We ran r2SCAN meta-GGA on Pb2OsO6 [P42/mnm] and found that its mean atomic volume is 15.1 Å3/atom.
When ThPt12 [R-3m, No. 166] is calculated with r2SCAN meta-GGA, the theoretical density is 18.86 g/cm3, the decomposition energy (negative if stable) is 14 meV per atom, the cohesive energy Ec is 6.09 eV/atom and the density of states at the Fermi level is 0.91 per eV per atom.
When Heusler Fe2VSi is calculated with r2SCAN meta-GGA, the total magnetic moment per atom is 0.00 μB per atom.
When rubidium hexafluorohafnate [C2/m, No. 12] is calculated with r2SCAN meta-GGA, the calculated band gap Eg is 7.68 eV.
When LiTaS2 [R3m, No. 160] is calculated with HSE06+D3, the calculated Eg (direct) is 2.25 eV, the calculated band gap including spin-orbit coupling is 1.12 eV, the theoretical density is 7.19 g/cm3 and the decomposition energy (negative if stable) is 20 meV per atom.
We ran r²SCAN+rVV10 on Sc13Hf15N29 [Cm, No. 8] and found that its G-modulus is 180 GPa and its modulus of elasticity is 433 GPa.
When the Fe3Al4(100) surface [C2/m, No. 12] is calculated with r2SCAN meta-GGA, the surface energy per unit area is 1.95 J m-2.
We ran r2SCAN meta-GGA on the TiNi2Cu(110) surface [I4/mmm, No. 139] (nonmagnetic calculation) and found that its electron work function is 4.31 eV.
We ran r2SCAN meta-GGA on BaLa2Co5NiSi6 [I-4m2, No. 119] and found that its formation energy per atom is -0.59 eV/atom.
We ran r2SCAN meta-GGA on Mg2ZrO4 [P4122, No. 91] and found that its theoretical density is 4.10 g/cm3, its decomposition energy (negative if stable) is 63 meV per atom and its cohesive energy Ec is 6.16 eV/atom.
We ran HSE06 hybrid DFT on Ca4GeSeS4 [C2/m] and found that its calculated Eg (direct) is 0.92 eV.
When Li2SrO2 [P-3m1, No. 164] is calculated with HSE06 hybrid DFT, the calculated Eg (direct) is 5.93 eV.
When columbite-type tin dioxide is calculated with r²SCAN+rVV10, the mean atomic volume is 11.8 Å3/atom. When SnO2 (P42/mnm) is measured, the volume is 11.92 Å³/atom (diffraction).
When NaCa3C16Cl3 [P3m1, No. 156] is calculated with r²SCAN+rVV10, the G-modulus is 56 GPa and the modulus of elasticity is 139 GPa.
We ran HSE06 hybrid DFT on MnU2O6 [Immm, No. 71] and found that its mean atomic volume is 12.3 Å3/atom.
We ran r²SCAN+U on NiVO3 [P-1, No. 2] and found that its G-modulus is 92 GPa and its modulus of elasticity is 238 GPa.